Calculated properties

According to r2SCAN, ZrAgAl (P-6m2) (-0.75% uniaxial strain along [0001]) has a mean atomic volume of 19 Å^3/atom.
According to optPBE-vdW, hexagonal Mg3ZnNi2In3 (P-62m, hexagonal) has a mean atomic volume of 18 Å^3/atom.
At the r2SCAN+rVV10 level, orthorhombic Zr6Cr3CuIr2 (Cmmm, orthorhombic) shows a mean atomic volume of 17 Å^3/atom.
At the HSE12s+SOC level, Pd3PtPb4 (Pm) shows a mean atomic volume of 21 Å^3/atom.
According to EAM (force field), rhombohedral Pt5Ag3 (R-3m, rhombohedral) has a mean atomic volume of 15 Å^3/atom.
At the HSE06 level, monoclinic Fr6H2BrCl3 (Cm, monoclinic) (ε_biax = -3% in the (100) plane) shows a mean atomic volume of 42 Å^3/atom.
At the SevenNet-0 (machine-learned potential) level, rhombohedral Ta5Si (R-3m, rhombohedral) shows a mean atomic volume of 18 Å^3/atom.
At the HSE06 level, In5N2PAs2 (R3m) (+2.4% biaxial strain in the (0001) plane) shows a mean atomic volume of 23 Å^3/atom.
Experimentally, AlAs (F-43m) has a volume of 22.67 Å³/atom (diffraction). According to rVV10, tetragonal AlAs (aluminium arsenide) (P4/nmm, tetragonal) has a mean atomic volume of 23 Å^3/atom.
According to B1WC, rhombohedral PbLa2SnO6 (R3, rhombohedral) has a mean atomic volume of 16 Å^3/atom.
At the LAK level, SrMo2Si2C (P4/mmm) shows a mean atomic volume of 17 Å^3/atom.
According to LDA, tetragonal SrMg2Lu (P4/mmm, tetragonal) has a mean atomic volume of 28 Å^3/atom.